Calculated properties

* B2 ScZn: r2SCAN+rVV10 E_form -0.41 eV atom⁻¹; vs experimental value: formation enthalpy -0.4301 eV/atom (298 K, high-temperature direct synthesis calorimetry)
* Au3Tl3P2 (R-3m): r2SCAN+rVV10 magnetization M 0.00 μ_B/atom
* (001)-oriented Gd3Ni2Ga9 surface (Immm): r2SCAN surface energy γ 1.26 J/m^2
* Mg3Zr3N (Fd-3m): r2SCAN+rVV10 modulus of rigidity (G) 56 GPa, elastic modulus (E) 142 GPa
* (1-10)-oriented LiNd(SO4)2 surface (P-1): r2SCAN cation-site H2O adsorption energy -1.12 eV, cation-site NH3 adsorption energy -1.23 eV, cation-site adsorption energy of H2O relative to that of NH3 0.11 eV
* Na2AgIn3 (Pmm2): r2SCAN+rVV10 E_form -0.15 eV atom⁻¹
* rynersonite (calcium metatantalate): r2SCAN density ρ 7.41 g/cm^3, formation energy ΔEcp relative to the most competing phases -29 meV per atom, cohesive energy Ec 7.18 eV atom⁻¹
* BiInO4 (I41md): HSE06 calculated energy band gap 0.59 eV
* In2TeS4 (Pnna): r2SCAN+rVV10 magnetization M 0.00 μ_B/atom
* TlCu23Ta8Se32 (P-42m): r2SCANh V/N 23.8 Å3/atom
* BiSbO4 (Pnna): HSE06 calculated energy band gap 4.22 eV
* VZn2 (I4/mmm): r2SCAN compression modulus 111 GPa
* TmCuW2O8 (P2/c), (010) surface: r2SCAN (remark: 4f levels left out) VBM depth below vacuum 5.09 eV
* ZrSnO4 (Cmmm), Ni on the Sn site (Ni_Sn): the study of a defect (r2SCAN, against HSE06's band edges) ΔHf of the defect at EF = E_VBM + Eg/2 in its most favorable growth limit 1.94 eV
* Ti3Ni5 (P4/mmm): r2SCAN E_form -0.40 eV atom⁻¹
* ordered Hf0.875Zr0.125O2 (I-4m2): r2SCAN density ρ 9.94 g/cm^3, formation energy ΔEcp relative to the most competing phases 45 meV per atom, cohesive energy Ec 7.74 eV atom⁻¹
* PSe (P21/c): HSE06 calculated energy band gap 2.91 eV
* CoGe (cobalt monogermanide) (Pm-3m): r2SCAN V/N 12.2 Å3/atom
* Zn2Sn2Sb3P (C2): G0W0@r2SCAN (with r2SCAN's spin-orbit coupling added) calculated Eg^dir (G0W0+SOC) 0.44 eV, calculated energy of the minimum direct gap above Eg in G₀W₀ with SO coupling 0.00 eV
* CaCu3Se3 (R-3): r2SCAN calculated energy band gap 0.00 eV
* ZnBe2Te3 (Imm2): the study of doping limits (r2SCAN+rVV10, against HSE06's band edges) p-type pinning level E_pin − E_VBM -0.90 eV, depth of the n-type pinning level below the bottom of the conduction band 0.83 eV
* Mg3SeS2 (Cc): r2SCAN r2SCAN high-frequency relative permittivity 3.93
* Ti2NbAlB8 (P6/mmm): r2SCAN V/N 8.7 Å3/atom
* K3Au5Pb (Imma), (011) surface: r2SCAN surface energy γ 0.50 J/m^2